Computed values

SSb₂SeTe (R3m)
functional: PBE+D3(BJ)
calculated bandgap: 0.42 eV

InSbSeTe2 (R3m), sheet, 2 layers
functional: HSE
calculated bandgap: 0.72 eV

InGa3Se4 (P21/m), sheet, 2 layers
functional: PBE+D3(BJ)
calculated bandgap: 1.30 eV

KCaCO3F (P-6m2), (11-20) surface, 12.9 Å film
functional: HSE06@PBE
calculated bandgap: 5.63 eV

CdZnTe2 (P3m1)
functional: DFT-LDA
calculated bandgap: 0.62 eV

icosahedral boron arsenide (AsB₆)
functional: GGA-PBEsol
calculated bandgap: 2.62 eV
measured: band gap = 3.47 eV

GaInN₂(112̄0) slab (P3m1), d_slab = 8.4 Å
functional: HSE06@PBE
calculated bandgap: 1.71 eV
measured: In0.5Ga0.5N (alloy, wurtzite, P63mc): band gap = 1.75 eV (film, 295 K, optical absorption)

GeIrRhZn (F4̄3m)
functional: GGA-PBE
calculated bandgap: 0.00 eV

diamond cubic Si (Fd-3m), (110) surface, 11.6 Å film, hydrogen-capped
functional: HSE06@PBE
calculated bandgap: 1.62 eV
measured: bulk Si (adamantine, Fd-3m): band gap = 1.12 eV (300 K)

I₂NbO (C2), sheet, 1L nanosheet
functional: HSE06@PBE
calculated bandgap: 1.71 eV
measured: I2NbO (C2): optical gap = 1.74 eV (nanostructure, 100 nm, optical absorption)

CdMgO₂ (P4̄m2)
functional: PBE0
calculated bandgap: 3.23 eV

MoP (P-6m2), (11-20) surface, 8.0 Å film
functional: GGA-PBE
calculated bandgap: 0.00 eV
measured: bulk MoP (P-6m2): band gap = 0 eV (a metal, no gap)

Ni₆PSn₂ (P6̄2m)
functional: GGA-PBE
calculated bandgap: 0.00 eV

Mo₂S₃Se (Cm), sheet, 4 monolayers
functional: PBE+D3(BJ)
calculated bandgap: 0.33 eV
measured: Mo2S3Se (alloy, P63/mmc): optical gap = 1.79 eV (1 layer, photoluminescence)

AuBi₂(111) slab (Fm3̄m), d_slab = 16.4 Å
functional: GGA-PBEsol
calculated bandgap: 0.00 eV

Li₂NbO₆Ta (C2)
functional: GGA-PBEsol
calculated bandgap: 3.76 eV

HfPdSi(001) slab (Pnma), d_slab = 11.3 Å
functional: r²SCAN
calculated bandgap: 0.00 eV

ZrNBr (R-3m), sheet, 1 layer
functional: PBE+D3(BJ)
calculated bandgap: 1.66 eV

HgMg₃S₃Se (P3m1)
functional: GGA-PBE
calculated bandgap: 1.22 eV

Al4PN3, sheet
functional: HSE
calculated bandgap: 2.61 eV

AlNaSi(100) slab (P4/nmm), d_slab = 4.1 Å
functional: RPBE+D3
calculated bandgap: 0.40 eV
measured: bulk AlNaSi (P4/nmm): band gap = 0 eV (a metal, no gap)

AlNbO4 (Pbcn), (010) surface, 11.3 Å film
functional: r2SCAN+D3(BJ)
calculated bandgap: 3.21 eV

AgCuZr₄(100) slab (C2/m), d_slab = 5.7 Å
functional: r²SCAN
calculated bandgap: 0.00 eV

Al6As2PSb3 (Cm)
functional: SCAN
calculated bandgap: 0.81 eV